{"formula": "Al2SiCN2", "sg": "Imm2", "xc": "r²SCAN", "density [g/cm³]": 3.24, "energy above competing phases [meV/atom]": 86, "cohesive energy [eV/atom]": 5.94}
{"formula": "Ba4Hf3PoO12", "sg": "R-3", "xc": "HSE", "computed band gap [eV]": 4.6}
{"formula": "2H-TaSe2", "xc": "r²SCAN", "formation energy [eV/atom]": -0.9}
{"formula": "Sn6SiO8", "sg": "F-43m", "xc": "r2SCAN+rVV10, averaged at 300 K", "mean hole mass [mₑ]": 1.38}
{"formula": "LiCuF4", "sg": "Cmmm", "xc": "harmonic phonons (r2SCAN, with PBEsol's Born charges)", "lowest optical phonon at Γ (negative if imaginary) by r2SCAN [cm⁻¹]": 68, "highest phonon at Γ without the LO shift by r2SCAN [cm⁻¹]": 534, "lowest phonon among the waves that double the cell (negative if imaginary) by r2SCAN [cm⁻¹]": 66, "most imaginary phonon (negative, or 0 if there is none) by r2SCAN [cm⁻¹]": 0, "top of the phonon spectrum by r2SCAN [cm⁻¹]": 599, "mean phonon frequency by r2SCAN [cm⁻¹]": 313}
{"formula": "NiCr2Se2S2", "sg": "C2/m", "xc": "HSE", "magnetic moment [μB/atom]": 0.0}
{"formula": "KFeF3", "sg": "Cmmm", "xc": "r2SCAN+U", "largest atomic moment [μB]": 3.46, "magnetisation [T]": 0.00, "lead of parallel spins over the best other order [meV per magnetic atom]": -43, "measured": "KFeF3 (Pm-3m): ordered moment = 4.42 μB (for Fe)"}
{"formula": "Li3Cu3Nb2S8", "sg": "I213", "xc": "r²SCAN", "computed band gap [eV]": 2.1}